Computed values

## ZnSiN$_2$ (zinc silicon nitride) (R3m)
LDA results
calculated widest gap in the density of states around E$_F$: 1.036 eV
calculated highest occupied to lowest unoccupied eigenvalue gap: 1.036 eV

## HgCdSTe(11$\bar{2}$0) slab (R3m), 4.4 Å thick film
GGA-PBEsol results
remark: doubtful: it includes the strain energy of another functional's geometry
surface energy σ: 0.2 J m⁻²

## TaTiC$_2$(110) slab (P4/mmm), 4.4 Å thick film
GGA-PBE results
workfunction: 3.5 eV

## Al$_4$Ga$_2$Se$_3$S$_3$, sheet
HSEsol results
VBM depth below vacuum: 6.6 eV

## MgZnO2 (Pmmn), (100) surface, 6.1 Å film
GGA-PBE results
remark: doubtful: the cells may differ in a second way, such as a distortion that only some of them made, so their differences needn't come from the stated change
VBM depth below vacuum: 4.4 eV

## CoNiSi$_2$(010) slab (Pmc2$_1$), 17.5 Å thick film
PET-OMAD-S (machine-learned potential) results
surface energy σ: 3.3 J m⁻²

## CsCl-type CoGa(110) slab, 6.1 Å thick film
GGA-PBEsol results
workfunction: 4.9 eV

## In2Ga2S3Se (P3m1), neutral In vacancy (next to 1 Ga and 3 Se), 32-atom cell, from the pure elements
PBE+D3(BJ) results
formation energy E$_f$: 2.6 eV

## beta-lead fluoride(111) slab, 3.5 Å thick film
GGA-PBE results
VBM depth below vacuum: 6.8 eV

## nitratine (NaNO3) (R-3c)
GGA-PBEsol results
cell parameter a: 5.113 Å
c-axis length: 16.44 Å
experiment: a = 5.071, c = 16.818 Å (calcite type (NaNO3 structure), hexagonal cell, 296 K)

## IrNiSi$_2$ (Pmc2$_1$)
PET-OMat-S (machine-learned potential) results
lowest optical-branch frequency at the BZ center (negative for an imaginary mode): 109.0 cm-1

## ZnCdO$_2$(110) slab (P4/mmm), 4.6 Å thick film
r²SCAN results
VBM depth below vacuum: 4.8 eV

## VTaC$_2$ (P4/mmm), neutral N$_\text{i}$ defect, 32 atoms per supercell, pure elements as reference
MACE-MPA-0 (machine-learned potential) results
formation energy E$_f$: 2.8 eV

## vanadium dioxide(R)
LDA results
density of electronic states g(E) within roughly 0.4 eV on either side of the Fermi level: 0.726 states/eV per atom

## CsSrI$_3$ (cesium strontium iodide) (P1)
GGA-PBE results
D$_{calc}$: 3.635 g/cc
average nearest-neighbour interatomic distance: 3.408 Å
cell parameter a: 6.493 Å
b-axis length: 6.497 Å
c-axis length: 6.511 Å
average distance between I and its 2 nearest neighbours: 3.253 Å
experiment: CsSrI3 (Cmcm): density 4.25 g/cm³ (single crystal, Eu-doped)

## cubic cobalt(II,III) oxide, Mg$_\text{Co}$ defect (4-fold site), substitution level 1/12
GGA-PBEsol results
cell parameter a: 7.999 Å
average bond length at the dopant site (4 nearest neighbors): 1.945 Å
change in cell volume per atom: 0.993 %

## YLu$_3$Ni$_4$Sb$_4$ (P$\bar{4}$3m)
r²SCAN results
electron effective mass: 0.71 m_e

## zincite (zinc oxide)
LDA results
calculated widest gap in the density of states around E$_F$: 0.731 eV
calculated highest occupied to lowest unoccupied eigenvalue gap: 0.731 eV
experiment: band gap 3.4 eV (wurtzite, 300 K)

## BaNiS$_2$(100) slab (P4/nmm), 8.7 Å thick film
GGA-PBEsol results
workfunction: 4.0 eV

## Cd$_3$Hg$_3$Se$_2$Te$_4$ (P1), Au$_\text{Hg}$ defect (site 1 of 3), substitution level 1/6
WC results
remark: doubtful: it includes the strain energy of another functional's geometry
substitution energy E$_{sub}$: 1.1 eV

## In$_2$AlGaS$_6$ (R3)
PBE+D2 results
harmonic average of the effective mass of holes over crystal directions: 0.657 m_e

## LiPF$_6$ (lithium hexafluorophosphate) (R$\bar{3}$), As$_\text{P}$ defect, substitution level 1/4
GGA-PBEsol results
remark: doubtful: two programs disagree under PBEsol
substitution energy E$_{sub}$: 3.1 eV

## PdSe2 (Pa-3), (001) surface, 9.3 Å film
GGA-PBE results
workfunction: 4.8 eV
experiment: PdSe2 (puckered pentagonal layered, Pbca): work function 4.88 eV (film, 20 layers, Kelvin probe force microscopy)

## Gd$_3$InN (Pm$\bar{3}$m)
PET-OMat-S (machine-learned potential) results
V/N: 23 Å³ per atom
experiment: volume 23.00 Å³/atom (diffraction)